According to r2SCAN, tetragonal KMgSb (P4/nmm, #129) has an average electron effective mass of 0.29 m_0.
According to PBEsol, orthorhombic AgCo3 (Pmmm, #47) has a magnetic moment per atom of 1.24 μB/atom.
When TaC (Fm-3m) is measured, the plasma energy is 7.9 eV (fit to optical phase data). According to PBE, rock-salt TaC (Fm-3m) has a density of electronic states g(E) within roughly 0.2 eV on either side of the Fermi level of 0.308 states/eV per atom, a Fermi-surface average of vF of 9.820 10⁵ m/s, a direction-averaged Drude plasma frequency of 8.284 eV and a direction-averaged resistivity scaling figure of merit (ρ0λ) of 6.971 10⁻¹⁶ Ω m².
According to GFN1-xTB (tight binding), trigonal In3GaN4 (P3m1, #156) has a volume per atom of 16.1 Å³/atom.